Simulation summary

a (100)-oriented rock-salt CrTe surface was studied in r²SCAN, where its work function equals 4.28 eV.

Ga2Mo4O9 (P-3c1) was studied in r2SCAN+U, where its density equals 6.58 g/cm³ and its energy above competing phases equals 22 meV/atom.

Within r2SCAN+U, monoclinic Cu2MnTiO6 (P2/m) is found to have a density of 5.30 g/cm³, an energy above competing phases of 33 meV/atom and a states at Fermi level of 0.05 per eV per atom.

Within r2SCAN+U, Cu3Be2O5 (P42/mmc) is found to have a shear modulus of 42 GPa and a Young's modulus of 117 GPa.

Within HSE06, cubic Cs8TeSe3 (Pm-3m) is found to have a calculated least direct gap of 2.59 eV.

Within r²SCAN, orthorhombic CoNiB (Pnma) is found to have a density of 8.15 g/cm³, an energy above competing phases of 62 meV/atom, a cohesive energy of 5.37 eV/atom and a states at Fermi level of 0.60 per eV per atom.

tetragonal MnSi2Bi (P4/mmm) was studied in r2SCAN+rVV10, where its density equals 7.81 g/cm³, its energy above competing phases equals 69 meV/atom, its cohesive energy equals 4.05 eV/atom and its states at Fermi level equals 0.28 per eV per atom.

Within r²SCAN, orthorhombic TiNbSn2 (Pmm2) is found to have an energy of formation of -0.23 eV per atom.

CuAsF5 (C2/c) was studied in r2SCAN+rVV10, where its net moment equals 0.00 μB per atom.

monoclinic Zr2WO7 (Pc) was studied in r2SCAN+rVV10, where its density equals 6.59 g/cm³, its energy above competing phases equals 34 meV/atom and its cohesive energy equals 7.21 eV/atom.

trigonal Cu11Sn14 (P-3) was studied in the learned potential PET-MAD, at its own relaxed structure and not DFT's, where its volume in a learned potential, at its own relaxed structure equals 23.70 Å³ per atom, its formation energy in a learned potential, at its own relaxed structures equals 0.120 eV per atom and its energy above rivals in a learned potential, at its own relaxed structures equals 120 meV per atom.

monoclinic CuWO4 (P2/c) was studied in r2SCAN+U, where its volume equals 11.0 Å³ per atom. Experimentally, CuWO4 (P-1) has a volume of 11.10 Å³/atom (diffraction).

Within r²SCAN, NbPO5 (C2/c) is found to have a volume of 11.8 Å³ per atom. Experiment gives NbPO5 (P4/n) a volume of 11.97 Å³/atom (diffraction).

The (100) surface of V4Pd (I4/m) was studied in r2SCAN+rVV10, where its surface energy equals 2.72 J/m².

Within r2SCAN+U, monoclinic Mn2Au2O5 (C2/m) is found to have a volume of 11.8 Å³ per atom.

Within r²SCAN, tetragonal NaLaRu4As4 (P4mm) is found to have a bulk modulus of 138 GPa.